Compound	Symmetry	System	Theory	Remark	Highest phonon wavenumber at q = 0 (without LO–TO splitting) [cm-1]	experiment
ZnSiO3	C2/m	-	PET-MAD-S 1.6+D3(BJ) (machine-learned potential)	without LO-TO splitting	937	-
rhombohedral KCd4P3	R-3m, no. 166	+3% equibiaxial strain in (0001)	PBEsol	without LO-TO splitting	275	-
orthorhombic Sr2ZrSnO6	Amm2, no. 38	-	rigid-ion Morse (force field)	doubtful; without LO-TO splitting	918	-
rhombohedral WSSe	R3m, no. 160	+0.75% equibiaxial strain in (0001)	SevenNet-l3i5+D3(BJ) (machine-learned potential)	without LO-TO splitting	400	WSSe (Janus 2H-type monolayer, P3m1): highest zone-centre phonon = 423 cm⁻¹ (monolayer, 10 K, Raman)